Calculated properties

PtS6Cl2 [P-1] by r²SCAN+rVV10 shifted to the HSE06 gap → refractive index for 589 nm light polarised at an angle of 5° to the a-axis 2.15, index of refraction at 589 nm for light polarized 31° from the c-axis 2.59, refractive index at 589 nm for light polarized at 54° to b 2.82
MgNiP4O12 [C2/c] by r²SCAN+U shifted to the HSE06 gap → refractive index at 589 nm for light polarized almost perpendicular to the bc plane 1.61, refractive index along the b axis at 589 nm 1.62, index of refraction at 589 nm for light polarized 9° from the c-axis 1.64
Rb2Dy4Cu4S9 [#12] by r²SCAN shifted to the HSE06 gap → refractive index for 589 nm light polarised at an angle of 17° to the a-axis 2.59, refractive index along the b axis at 589 nm 2.64, index of refraction at 589 nm for light polarized 36° from the c-axis 2.75
CaCrGe2O6 [#14] by r²SCAN+U shifted to the HSE06 gap → refractive index n for 589 nm light polarised normal to (001) 1.89, refractive index along the b axis at 589 nm 1.95, refractive index n along [100] at λ = 589 nm 1.97
C15H10AgN5O4 [#4] by r²SCAN+rVV10 shifted to the HSE06 gap → refractive index for 589 nm light polarised at an angle of 17° to the a-axis 1.65, refractive index along the b axis at 589 nm 2.05, index of refraction at 589 nm for light polarized 17° from the c-axis 2.11
CaMnO2 [#11] by r²SCAN+U shifted to the HSE06 gap → refractive index along a* (λ = 589 nm) 1.98, index of refraction at 589 nm for light polarized 4° from the c-axis 1.98, refractive index at 589 nm for light polarized at 4° to b 1.99
CaCeInCl6 [#163] by r²SCAN+U shifted to the HSE06 gap → index of refraction at 589 nm for light polarized perpendicular to the c-axis 1.69, refractive index along the c axis at 589 nm 1.68
Na2InPuBr8 [#10] by r²SCAN+rVV10 shifted to the HSE06 gap → refractive index for 589 nm light polarised at an angle of 34° to the a-axis 1.80, refractive index along the b axis at 589 nm 1.86, index of refraction at 589 nm for light polarized 37° from the c-axis 1.88
K4CeSm3S8 [#166] by r²SCAN+rVV10 shifted to the HSE06 gap → index of refraction at 589 nm for light polarized perpendicular to the c-axis 2.10, refractive index along the c axis at 589 nm 1.99
Ca3MoO6 [P21/c] by r²SCAN shifted to the HSE06 gap → index of refraction at 589 nm for light polarized 3° from the c-axis 2.19, refractive index along the b axis at 589 nm 2.23, refractive index at 589 nm for light polarized almost perpendicular to the bc plane 2.23
BaCuP2O7 [#2] by r²SCAN shifted to the HSE06 gap → refractive index along the b axis at 589 nm 1.64, principal refractive index at 589 nm (axis nearly normal to the ab plane) 1.69, refractive index along a* (λ = 589 nm) 1.75
Rh2O3(III)-type indium sesquioxide by r²SCAN shifted to the HSE06 gap → refractive index n along [100] at λ = 589 nm 2.12, refractive index along the b axis at 589 nm 2.10, refractive index along the c axis at 589 nm 2.11 [experiment: In2O3 (Ia-3): refractive index = 2.0778 (at 643.8 nm, minimum-deviation prism); In2O3 (cubic, Tl2O3 type, Ia-3): refractive index = 2.08 (at 589.3 nm)]
Mg14NiCoO16 [#123] by r²SCAN+U shifted to the HSE06 gap → index of refraction at 589 nm for light polarized perpendicular to the c-axis 1.75, refractive index along the c axis at 589 nm 1.77
Cs2BaV2O7 [#166] by r²SCAN shifted to the HSE06 gap → index of refraction at 589 nm for light polarized perpendicular to the c-axis 1.78, refractive index along the c axis at 589 nm 1.72
LiGe2MoO6 [#15] by r²SCAN+U shifted to the HSE06 gap → refractive index for 589 nm light polarised at an angle of 12° to the a-axis 1.95, index of refraction at 589 nm for light polarized 26° from the c-axis 1.98, refractive index along the b axis at 589 nm 1.99
Sr3Ag2Br8 [#12] by r²SCAN+rVV10 shifted to the HSE06 gap → refractive index along a* (λ = 589 nm) 1.83, refractive index along the c axis at 589 nm 1.86, refractive index along the b axis at 589 nm 1.87
K4Mg2SnGe [#38] by r²SCAN shifted to the HSE06 gap → refractive index n along [100] at λ = 589 nm 3.72, refractive index along the b axis at 589 nm 2.49, refractive index along the c axis at 589 nm 4.01
Cu2MgSnTe4 [I-42m] by r²SCAN+rVV10 shifted to the HSE06 gap → index of refraction at 589 nm for light polarized perpendicular to the c-axis 2.77, refractive index along the c axis at 589 nm 3.06
BaV2O5 [#59] by r²SCAN+U shifted to the HSE06 gap → refractive index n along [100] at λ = 589 nm 1.99, refractive index along the b axis at 589 nm 2.00, refractive index along the c axis at 589 nm 2.11
PaF4 (protactinium(IV) fluoride) [#114] by r²SCAN shifted to the HSE06 gap → index of refraction at 589 nm for light polarized perpendicular to the c-axis 1.66, refractive index along the c axis at 589 nm 1.69
Li5GaS4 [#11] by r²SCAN shifted to the HSE06 gap → refractive index along the b axis at 589 nm 2.14, index of refraction at 589 nm for light polarized 3° from the c-axis 2.15, refractive index at 589 nm for light polarized almost perpendicular to the bc plane 2.18
K5OBrCl2 [Immm] by r²SCAN+rVV10 shifted to the HSE06 gap → refractive index n along [100] at λ = 589 nm 1.59, refractive index along the b axis at 589 nm 1.61, refractive index along the c axis at 589 nm 1.59
La2MoO6 [#14] by r²SCAN shifted to the HSE06 gap → index of refraction at 589 nm for light polarized 15° from the c-axis 2.22, refractive index for 589 nm light polarised at an angle of 47° to the a-axis 2.25, refractive index along the b axis at 589 nm 2.29
Tl2SrZrSe4 [#10] by r²SCAN shifted to the HSE06 gap + spin-orbit coupling → refractive index at 589 nm for light polarized almost perpendicular to the bc plane 3.27, refractive index along the b axis at 589 nm 3.49, index of refraction at 589 nm for light polarized 4° from the c-axis 4.35